Calculated properties

Formula  Symmetry  System  experimental value  Functional  Remark  Result
hexagonal N1 Zr1  P-62m, #189  (0001) plane strained biaxially by +1.2%  -  HSE06  -  lowest optical phonon at the zone centre (negative if imaginary) 123.8 cm⁻¹
tetragonal Al4 Cu1 Ni2  I4/mmm, #139  -  -  r2SCAN  -  resistivity from phonons at 300 K (in the basal plane) 7.426 μΩ cm; resistivity from phonons at 300 K (along c) 7.919 μΩ cm; electron-phonon coupling constant λ 0.282; electrons' mean free path at 300 K 14.55 nm
CoAlGe  P4/nmm  +2% biaxial strain in the (110) plane  -  WC  -  density of states within about 0.2 eV of the Fermi level 0.435 states/eV per atom; spin polarisation near the Fermi level 26.30 %; largest spin moment on one atom 0.442 μB
tetragonal Ba1 Cd1 Ga1 Ge2  I-4m2, #119  -  -  PBEsol  -  density of states within about 0.2 eV of the Fermi level 0.446 states/eV per atom; elastic constant C11 60.05 GPa; elastic constant C12 44.03 GPa; elastic constant C13 55.27 GPa; elastic constant C33 44.91 GPa; elastic constant C44 -3.24 GPa
tetragonal In2 Mg2 Sr1  I4/mmm, #139  -  -  BEEF-vdW  -  energy of formation -0.17 eV per atom
rock-salt InTe  -  under uniaxial strain of -2% in the [111] direction  unstrained InTe (Fm-3m): volume = 29.22 Å³/atom (diffraction)  N12  -  volume 29.4 Å³ per atom
orthorhombic Mg1 Rh2 Y2  Immm, #71  external pressure of 3 GPa  -  r²SCAN+SOC  -  density of states within about 0.2 eV of the Fermi level 0.495 states/eV per atom
BaBiAsO6  P312  -  -  BEEF-vdW  -  shear modulus (Hill average) 36.24 GPa; Young's modulus (Hill average) 94.49 GPa; elastic constant C11 169.9 GPa; elastic constant C12 81.94 GPa; elastic constant C13 41.01 GPa
trigonal Ag1 Al1 Cu1  P-3m1, #164  -  -  r2SCAN  -  resistivity times mean free path, ρλ (along c) 12.25 10⁻¹⁶ Ω m²
rhombohedral ordered Mg0.2Zn0.8O  R3m, #160  -  -  PET-OMAD-S+D3(BJ) (machine-learned potential)  -  bulk modulus 143 GPa
triclinic Br3 H2 I2 In1  P1, #1  -  -  MACE-MPA-0+D3(BJ) (machine-learned potential)  -  energy of formation -0.69 eV per atom
tetragonal Ga1 Ni2 Pt1  I-4m2, #119  -  -  HSE06  doubtful  energy of formation -0.52 eV per atom
WC-type WN  -  -  volume = 10.23 Å³/atom (diffraction)  PBEsol  -  volume 10.1 Å³ per atom
rhombohedral B4 Ni1  R-3m, #166  (0001) plane strained biaxially by +2%  -  r2SCAN  -  strain normal to the (0001) plane -1.129 %
CuAuSn  I4/mmm  -  -  PET-OMAD-S (machine-learned potential)  without LO-TO splitting  top optical phonon 179 cm⁻¹
CdSn4Te5  I4/mmm  -  -  PBEsol  -  density of states within about 0.2 eV of the Fermi level 0.146 states/eV per atom; shear modulus (Hill average) 26.02 GPa; Young's modulus (Hill average) 66.17 GPa; elastic constant C11 80.76 GPa; elastic constant C12 48.55 GPa; elastic constant C13 12.49 GPa
AgSO3  P21/m  -  -  LDA  -  calculated band gap 1.28 eV
monoclinic O4 Sr3 V1  P2/c, #13  -  -  HSE06  -  volume 15.1 Å³ per atom
monoclinic Co4 Cu1 Ni4 Ru1  P2/m, #10  -  -  MACE-MPA-0 (machine-learned potential)  -  energy of formation 0.09 eV per atom
monoclinic Al1 In2 N4 Sc1  P2/m, #10  -  -  TASK  -  calculated band gap 2.09 eV
tetragonal Ag4 Hf3 Sc1  I4mm, #107  -  -  MACE-MPA-0 (machine-learned potential)  without LO-TO splitting  top optical phonon 217 cm⁻¹
trigonal Hg1 S6 Zn5  P3m1, #156  -  -  Stillinger-Weber (force field)  -  lowest optical phonon at the zone centre (negative if imaginary) 32.75 cm⁻¹
LaAlPAs  R3m  -  -  HSE06  -  volume 29.1 Å³ per atom
monoclinic C1 Si6 Sn1  Pm, #6  (100) plane strained biaxially by -0.75%  -  r2SCAN  -  volume 18.3 Å³ per atom